Calculated properties

[r²SCAN+rVV10] SrPb3S4 (Pm-3m): ρ_calc = 6.57 g/cc, formation energy with respect to competing phases = -3 meV atom⁻¹, cohesive energy per atom = 4.08 eV/atom
[r2SCAN] iron diarsenide (Pnnm), (110) surface plane, spin-restricted: surface formation energy = 1.66 J m-2
[r²SCAN+rVV10] Lu2OsIr3 (P6_3/mmc): incompressibility = 239 GPa
[r2SCAN] BaMg6Ge2 (P4/mmm), interstitial B: binding energy (BE) of one additional B atom = -1.40 eV, ΔV on adding one B atom = 9.4 Å3, B-induced change in net cell magnetic moment (one atom added) = 0.00 μB
[r2SCAN] Hf3Co8Cu (Cmcm): ρ_calc = 11.26 g/cc, formation energy with respect to competing phases = 14 meV atom⁻¹, cohesive energy per atom = 5.29 eV/atom, DOS(E_F) = 0.70 per eV per atom
[HSE06] α-platinum dioxide (P-3m1): computed E_g (direct) = 3.51 eV
[r2SCAN] BaSrCuSi (Amm2): incompressibility = 30 GPa
[r2SCAN] ZnAlAsS (R3m) (remark: no self-trapped carrier was found): self-trapping energy of the hole polaron = 0.00 eV
[r2SCAN] ScInN2 (Pna2_1): V/N = 14.9 Å3/atom
[r²SCAN+rVV10] Hg5TeS4 (P3m1): net magnetization = 0.00 Bohr magnetons per atom
[r²SCAN+U] RhMo7(P2O7)8 (P-1): formation energy per atom = -2.29 eV/atom
[r²SCAN+rVV10] Ba2GeSe4 (P21/m): V/N = 30.8 Å3/atom; vs measured: volume 30.72 Å³/atom (diffraction)
[r2SCAN] CeTe2S (Cmcm), (010) surface plane (remark: on (010), next to Ce and Te): r2SCAN dissociative adsorption energy of H2 (adjacent fragments) = 1.85 eV
[r2SCAN] FeCo3Ge (Cmcm), (100) surface plane: vacuum work function = 4.68 eV
[r2SCAN] K2Hf2O5 (Pnna), (101) surface plane: surface formation energy = 0.93 J m-2
[r2SCAN] W31Zn (Fm-3m): incompressibility = 313 GPa